When Al$_{3}$PAsSb [Imm2] is calculated with PBEsol0, the calculated band gap E$_{g}$ is 2.39 eV.
When cubic perovskite YAlO$_{3}$ is calculated with PBEsol+D3(BJ)-ATM, the atomic volume is 9.8 Å3/atom. Measurements on YAlO3 (P63/mmc) find a volume of 12.34 Å³/atom (diffraction).
We ran r²SCAN on Ni$_{4}$MnVO$_{8}$ [Imm2] and found that its max. atomic spin moment m$_{s}$ is 3.750 μB.
When K10N3Cl [P-6m2] is calculated with revPBE+D3(BJ), the calculated band gap E$_{g}$ is 0.00 eV.
We ran PET-OMat-S (machine-learned potential) on HfCuAl [F$\bar{4}$3m] and found that its longitudinal sound velocity v$_{l}$ (polycrystalline) is 4.795 km s⁻¹, its v$_{t}$ (polycrystal) is 2.671 km s⁻¹ and its elastic Debye temperature θ$_{D}$ is 338.7 K.
When C15 TaV$_{2}$ [Fd$\bar{3}$m] is calculated with PBE, the density of states within about 0.2 eV of the Fermi energy is 1.285 states/eV per atom.
When CuAu-ordered InGaP2 [P-4m2] is calculated with r²SCAN, the calculated band gap E$_{g}$ is 1.34 eV. In experiments on Ga0.5In0.5P (alloy, F-43m), the band gap is 1.98 eV.
When ScIn$_{3}$N$_{4}$ [P3m1] ((0001) biaxial strain, ε = +1.6%) is calculated with PBEsol, the a-axis length is 3.585 angstrom, the length of lattice vector c is 10.98 angstrom, the ρ is 6.049 g/cc, the mean nearest-neighbour (NN) spacing is 2.139 angstrom, the smallest first-neighbour distance of nitrogen is 2.083 angstrom and the d$_{max}$ from N to its first coordination shell is 2.179 angstrom.
When LiBiHf2O6 [Fm-3m] is calculated with PBEsol, the atomic volume is 13.4 Å3/atom.
When PtPdNi4 [R-3m] is calculated with PBE (remark: doubtful), the total magnetic moment per atom is 0.41 μ_B/atom.
We ran SCAN on Pb$_{3}$Zr$_{2}$SnO$_{9}$ [Cm] (remark: doubtful) and found that its directionally averaged hole effective mass (harmonic mean) is 0.984 mₑ.
We ran PBE on In$_{2}$Ga$_{2}$N$_{3}$Sb [Amm2] and found that its ρ is 5.839 g/cc, its mean nearest-neighbour (NN) spacing is 2.106 angstrom, its a-axis length is 3.485 angstrom, its b is 7.852 angstrom, its length of lattice vector c is 11.07 angstrom and its mean distance between the nitrogen site and the 4 closest atoms is 2.218 angstrom.